nickel monoaluminide (space group Pnma) was studied in DFT-LDA, where its V/N equals 11.4 Å^3/atom. When NiAl (Pm-3m) is measured, the volume is 11.96 Å³/atom (diffraction).

Within CHGNet 0.3.0 (machine-learned potential), Ru₄Ir₃ (space group P3m1) (ε_[112̄0] = +0.75%, uniaxial) is found to have a strain energy Es of 0.424 meV/atom and a uniaxial normal stress (compression negative) of 1.297 GPa.

Within r2SCAN+D3(BJ), ScCu₂InO₄ (space group P3̄m1) (remark: doubtful) is found to have a direction-averaged hole mass mh (harmonic mean) of 2.381 m_e.

Within TPSS, Mn2YNbO6 (space group Cc) is found to have a maximum atom-resolved spin moment of 4.442 μ_B.

Within PET-OMat-S+D3(BJ) (machine-learned potential), willemite-II Si3N4 (space group I-43d) is found to have a polycrystalline shear modulus in the Voigt-Reuss-Hill approximation of 162.5 GPa, a VRH Young's modulus of 403.4 GPa, a C11 of 398.7 GPa, a C12 of 190.7 GPa and a C44 of 219.1 GPa. As measured, Si3N4 (hexagonal) has a Young's modulus of 310 GPa. As measured, Si3N4 (phase not stated) has a shear modulus of 123 GPa (isotropic average).

CoCuAl3 (space group I4mm) (-1% biaxial strain in the (001) plane) was studied in CHGNet 0.3.0 (machine-learned potential), where its V/N equals 13.2 Å^3/atom.

Within DFT (PBE), Pb4SnS4Se (space group R3m) (-2.4% biaxial strain in the (11-20) plane) is found to have an a of 4.199 Å, a length of lattice vector c of 50.88 Å, a density of 7.255 g/cm³, an avg. NN distance rNN of 2.919 Å, a shortest bond length from Se to its first coordination sphere of 3.019 Å and a largest Se–ligand distance in the first coordination shell of 3.071 Å.

V2WC3 (space group I4/mmm) was studied in MACE-MPA-0 (machine-learned potential), where its V/N equals 9.6 Å^3/atom.

Within PET-OMat-S (machine-learned potential), SnSi₂Ge₃ (space group Cm) (Imm2 ordered phase) is found to have a V/N of 24.3 Å^3/atom.

Within DFT (PBEsol), Ga₅PAs₄ (space group R3m) is found to have a V/N of 22.1 Å^3/atom.

HfTa (space group I4₁/amd) was studied in revPBE (remark: doubtful: it includes the strain energy of another functional's geometry), where its energy relative to the Cmmm ordering equals 0.352 meV/atom.

Mg₂CoAg (space group P4/mmm) was studied in r2SCAN meta-GGA (remark: doubtful), where its DOS near EF (about ±0.2 eV) equals 0.461 states/eV per atom.

Within DFT (PBE), Fe4CoNi (space group Amm2) is found to have an enthalpy of formation of 0.00 eV per atom.

Within DFT (PBEsol), Ga₂AlP₃ (space group P3m1) (ε_[11̄00] = +2.4%, uniaxial) is found to have a V/N of 20.5 Å^3/atom.

Within DFT-LDA, gold(I) iodide (space group P6₃mc) is found to have a lowest zone-center optical phonon frequency (negative if imaginary) of 15.76 1/cm.

Mo2PtNi (space group P2/m) was studied in optB88-vdW, where its V/N equals 14.6 Å^3/atom.

B2 ruthenium aluminide (space group Pm3̄m) (ε_[001] = -4.5%, uniaxial) was studied in DFT (PBEsol) (remark: without LO-TO splitting), where its maximum zone-center phonon frequency (no LO-TO splitting) equals 336 1/cm.

CrFeCoSi (space group F4̄3m) was studied in DFT (PBE) (remark: doubtful), where its magnetic moment per atom equals 0.69 μB/atom. When CrFeCoSi (alloy, Fm-3m) is measured, the saturation moment per atom is 0.705 μB (saturation magnetization).

Within DFT (PBEsol), Y₂Sc₂InN₅ (space group R3m) ((0001) biaxial strain, ε∥ = +1.5%, ε⊥ = 0) is found to have a conduction-band effective mass of 0.35 m_e.

CeNi₂SiGe (space group I4mm) was studied in DFT (PBE), where its a equals 4.088 Å, its length of lattice vector c equals 9.656 Å, its density equals 7.372 g/cm³, its avg. NN distance rNN equals 2.490 Å, its shortest bond length from Ni to its first coordination sphere equals 2.313 Å and its largest Ni–ligand distance in the first coordination shell equals 2.398 Å.

Within rSCAN, Fe₃NiSb₄ (space group P2/m) is found to have a DOS near EF (about ±0.2 eV) of 0.780 states/eV per atom, a spin polarisation in the vicinity of the Fermi level of -46.95 % and a maximum atom-resolved spin moment of 2.125 μ_B.

Within DFT (PBEsol), KLaHfTiO₆ (space group F4̄3m) is found to have a V/N of 12.6 Å^3/atom.

Within HSE06@PBE, Be2InN2Cl (space group P-6m2) (on the lattice of Be2YN2Cl) is found to have a calculated bandgap energy of 2.04 eV.

AgCu₄Al₅ (space group C2/m) was studied in PET-OMat-S (machine-learned potential), where its polycrystalline shear modulus in the Voigt-Reuss-Hill approximation equals 52.29 GPa and its VRH Young's modulus equals 133.8 GPa.

Within DFT (PBEsol), ScAl5N6 (space group P3m1) (on the lattice of GaAl5N6) is found to have an avg. NN distance rNN of 1.879 Å and a mean distance d_avg of the 4 nearest atoms from the Sc site of 2.010 Å.

Ga3Al2Sb5 (space group R3m) was studied in r2SCAN meta-GGA, where its V/N equals 29.1 Å^3/atom.

SiWO5 (space group Pm) (+1% biaxial strain in the (001) plane) was studied in GLLB-SC (remark: doubtful), where its direction-averaged hole mass mh (harmonic mean) equals 5.059 m_e.

FeTiSbO₆ (space group P4₂nm) was studied in PBE+U, where its a equals 4.690 Å and its length of lattice vector c equals 9.199 Å.

Fe₃CoNi₈ (space group Pmmm) was studied in PET-OMat-S (machine-learned potential) (remark: without LO-TO splitting), where its maximum zone-center phonon frequency (no LO-TO splitting) equals 279 1/cm.

Cu₄In₃AlO₈ (space group P2/m) (ε_[001] = -1%, uniaxial) was studied in r2SCAN meta-GGA, where its conduction-band effective mass equals 0.52 m_e.

titanium orthosilicate (space group I4₁md) was studied in vdW-DF2, where its conduction-band effective mass equals 2.01 m_e.

Within HSE06@PBE, ZnGe₂Sn₃O₆ (space group P4mm) is found to have a calculated lowest direct band-gap energy E_dir of 2.684 eV.